formula  symmetry  system  functional  volume [A^3/atom]  observed
Pt5Au  P4/mmm  at 5 GPa  TPSS  15.4  -
Ra2SO  Imm2  -  r2SCAN+D4  29.7  -
HfAgNiCu  Pmmm, orthorhombic  -  MS-PBEl  14.9  -
Y2PdGa  Amm2  -  vdW-DF  24.1  -
BaSiF$_6$  Fm$\bar{3}$m, cubic  biaxial ε$_∥$ = +3%, (001) plane  r2SCAN+D3(BJ)  20.6  unstrained BaSiF6 (R-3m): volume = 13.08 Å³/atom (diffraction)
LiTaF$_6$  Fm$\bar{3}$m, cubic  -  DFT (r2SCAN)  14.8  -
SrIr$_2$In$_2$  I4/mmm, tetragonal  -  hybrid DFT (HSE06)  22.4  -
IrGe$_2$  Fm$\bar{3}$m, cubic  -  PET-OMat-S (machine-learned potential)  17.9  -